With LAK, we obtain for NiAs-type zirconium monotelluride (remark: doubtful) a mean Fermi velocity of 3.440 10⁵ m/s.
Calculations on rubidium nickel chloride (space group No. 194) with B3LYP yield a net magnetic moment of 0.4 μB per atom.
With r²SCAN, we obtain for CdZn₃S₃Se (space group No. 8) a lowest optical phonon at the zone centre (negative if imaginary) of 51.78 cm⁻¹, a mean electronic relative permittivity of 5.628 and a long-wavelength refractive index (mean over directions) of 2.372.
With rSCAN, we obtain for tin nitride (space group No. 220) (at 15 GPa) a volume of 12 Å³ per atom.
Calculations on β-tantalum (space group No. 136) (-1% uniaxial strain along [001]) with spline MEAM (force field) yield an energy relative to the unstrained cell of 1.164 meV/atom and a uniaxial stress, positive in tension of -2.021 GPa.
With GGA-PBEsol, we obtain for AuBi₂Sb₂ (space group No. 41) (on the lattice of AuSn2Sb2) a mean distance to the nearest neighbour of 2.868 Å and a mean distance from the Bi site to its 4 nearest neighbours of 3.031 Å.
With EAM (force field), we obtain for W₃Mo₃Co₇ (space group No. 160) (+1% uniaxial strain along [0001]) an energy relative to the unstrained cell of 0.954 meV/atom and a uniaxial stress, positive in tension of 2.234 GPa.
Calculations on W₃MoS₆Se₂ (space group No. 44) (-1% biaxial strain in the (010) plane) with LDA (remark: doubtful) yield a mean electron effective mass of 0.50 electron masses.
With GGA-PBEsol, we obtain for alpha2-trititanium aluminide (remark: without LO-TO splitting) a highest zone-center phonon frequency of 320 cm⁻¹.
With SevenNet-l3i5 (machine-learned potential), we obtain for MgHgSnGeO6 (space group R3) a shear modulus (Hill average) of 51.13 GPa, a Young's modulus (Hill average) of 135.2 GPa, an elastic constant C11 of 265.6 GPa, an elastic constant C12 of 119.2 GPa, an elastic constant C13 of 63.48 GPa and an elastic constant C33 of 169.1 GPa.
With B3LYP, we obtain for GaAlSb₂ (space group No. 156) (-1% biaxial strain in the (11-20) plane) a calculated smallest direct gap of 1.186 eV.
With GGA-PBEsol, we obtain for Al₃NPSb (space group No. 8) (+1.5% uniaxial strain along [100]) a calculated band gap of 0.0 eV.
Calculations on GaInN₂ (space group No. 156) with PET-OMat-S (machine-learned potential) yield a volume of 14 Å³ per atom.
With PBE+U, we obtain for CuVOF₄ (space group No. 14) a largest spin moment on one atom of 0.950 μB.
Calculations on tungsten triselenide (space group No. 221) with AM05 yield a bulk modulus of 83 GPa.
Calculations on In₂AlN₃ (space group No. 71) with r²SCAN yield a volume of 11 Å³ per atom.
Calculations on Ga₃AlAs₄ (space group No. 6) (+1.5% shear strain between [001] and [100]) with GGA-PBE yield a mean distance to the nearest neighbour of 2.487 Å, a shortest distance from Ga to its first shell of neighbours of 2.491 Å and a longest distance from Ga to its first shell of neighbours of 2.506 Å.
With MACE-MPA-0 (machine-learned potential), we obtain for SrCaCd₂O₄ (space group No. 123) an elastic constant C11 of 220.7 GPa, an elastic constant C12 of 132.1 GPa, an elastic constant C13 of -4.32 GPa, an elastic constant C33 of 119.6 GPa and an elastic constant C44 of -8.81 GPa.
Calculations on Pt₄GeSi (space group No. 12) with LDA yield a density of states within about 0.4 eV of the Fermi level of 0.358 states/eV per atom.
Calculations on sinoite (disilicon dinitride oxide) (+3.6% biaxial strain in the (010) plane, other dimensions held) with GGA-PBEsol yield a static dielectric constant of 6. In experiments on unstrained Si2N2O (Cmc21), the static permittivity is 6.17 (dielectric measurement at 1 MHz).
Calculations on Ba2CaNb3O9 (space group Cmmm) (+2% uniaxial strain along [100], other dimensions held) with GGA-PBEsol yield a density of states within about 0.4 eV of the Fermi level of 0.243 states/eV per atom, an energy relative to the unstrained cell of 4.866 meV/atom and a uniaxial stress, positive in tension of 5.781 GPa.
Calculations on PbSi₂N₄ (space group No. 6) with GFN1-xTB (tight binding) yield a mean electron effective mass of 1.01 electron masses.
Calculations on InGaSe2 (space group I222) with HSE06 yield a calculated smallest direct gap of 0.471 eV.
Calculations on TiCoCl₆ (space group No. 146) with rVV10 (remark: doubtful) yield a mean electron effective mass of 4.98 electron masses.